According to MACE-MPA-0 (machine-learned potential), Ca<sub>3</sub>Al<sub>4</sub>Ga<sub>2</sub> in No. 189 has a mean atomic volume of 21.7 Å³/atom. At the MACE-MPA-0 (machine-learned potential) level, NaSr<sub>2</sub>O<sub>6</sub>I in No. 225 shows a mean atomic volume of 13.9 Å³/atom. At the MACE-MPA-0 (machine-learned potential) level, Ba<sub>2</sub>Bi<sub>3</sub> in No. 71 (under biaxial strain of +1% in the (001) plane) shows a mean atomic volume of 40.3 Å³/atom. Experiment gives unstrained Ba2Bi3 (Immm) a volume of 38.43 Å³/atom (293 K, diffraction). At the mBEEF level, SnSiO4 in I41/a shows a mean atomic volume of 9.7 Å³/atom.